Simulation summary

Sc2V3Rh in R-3m by r2SCAN+D3(BJ)-ATM -> volume 16 Å^3/atom
SrMg$_2$Ta$_2$O$_8$ in R3m by HSE06 hybrid DFT -> volume 14 Å^3/atom
C$_{10}$H$_8$Cl$_2$F$_2$N$_2$Pt in P-1, at 1 GPa by rVV10 -> volume 11 Å^3/atom [experimental value: C10H8Cl2F2N2Pt (P-1) at ambient pressure: volume = 11.95 Å³/atom (150 K, diffraction)]
Sn in Cmcm, -3% biaxial strain in the (001) plane by HSE06 hybrid DFT -> volume 36 Å^3/atom [experimental value: unstrained Sn (I41/amd): volume = 27.05 Å³/atom (diffraction)]
SeO$_2$ in C2/c by rev-vdW-DF2 (remark: doubtful: it relaxed to a cell whose proportions differ from the given one's by over 8%) -> volume 15 Å^3/atom [experimental value: SeO2 (P42/mbc): volume = 14.75 Å³/atom (286 K, diffraction)]
TaAu$_6$Ni in P4/mmm by r2SCAN meta-GGA -> volume 17 Å^3/atom
SnGeTe3 in P-31m, -1% biaxial strain in the (0001) plane by r2SCAN+rVV10 -> volume 32 Å^3/atom
Ti$_2$NbVO$_8$ in P2/m, +1% biaxial strain in the (001) plane by MACE-MPA-0 (machine-learned potential) -> volume 11 Å^3/atom
IrAgCoCu in P3m1 by r2SCAN meta-GGA -> volume 14 Å^3/atom
ordered chalcopyrite ZnSnP$_2$, +1% biaxial strain in the (110) plane by DFT (PBEsol) -> volume 23 Å^3/atom
FeCo2Ni2Pt in Amm2, Amm2 order with 71% unlike pairs by r2SCAN meta-GGA -> volume 12 Å^3/atom
rock-salt SnS in Fm-3m, at 1.5 GPa by vdW-DF2 -> volume 27 Å^3/atom [experimental value: SnS (Fm-3m) at ambient pressure: volume = 24.39 Å³/atom (diffraction)]
Ni$_5$GaP in P4/mmm, +0.8% biaxial strain in the (100) plane by PET-OMat-S (machine-learned potential) -> volume 12 Å^3/atom
V$_2$CrC$_2$ in Cmc2$_1$ by DFT (PBEsol) -> volume 9 Å^3/atom
Al$_6$C$_3$N$_2$ in R-3m, at 6 GPa by DFT (PBEsol) -> volume 11 Å^3/atom [experimental value: Al6C3N2 (R-3m) at ambient pressure: volume = 11.08 Å³/atom (diffraction)]
Rb$_2$NbBr$_2$I$_4$ in I4/mmm by DFT (PBEsol) -> volume 37 Å^3/atom
Mg$_2$CdSn$_3$O$_6$ in Cm by rev-vdW-DF2 -> volume 18 Å^3/atom
rhombohedral LaAlO$_3$ in R-3c by HSE06 hybrid DFT -> volume 11 Å^3/atom [experimental value: volume = 11.05 Å³/atom (diffraction)]
PbRu$_2$S$_6$ in P-31m, at 2 GPa by r2SCAN meta-GGA -> volume 18 Å^3/atom
Sr$_2$Sc$_2$O$_5$ in P4/mmm by DFT (PBEsol) -> volume 14 Å^3/atom
Nb$_5$C$_4$N in R-3m by MACE-MPA-0 (machine-learned potential) -> volume 11 Å^3/atom
ordered SrSi$_{0.5}$Ge$_{0.5}$H$_6$ in R-3m, +1.2% biaxial strain in the (0001) plane by r2SCAN meta-GGA -> volume 10 Å^3/atom
Ti2Co2SiGe in P21/m, at 8 GPa by PET-OMat-S (machine-learned potential) -> volume 13 Å^3/atom
LaCoO$_3$ in R-3c, -1% biaxial strain in the (0001) plane by MS2 -> volume 11 Å^3/atom [experimental value: unstrained LaCoO3 (Pm-3m): volume = 11.15 Å³/atom (diffraction)]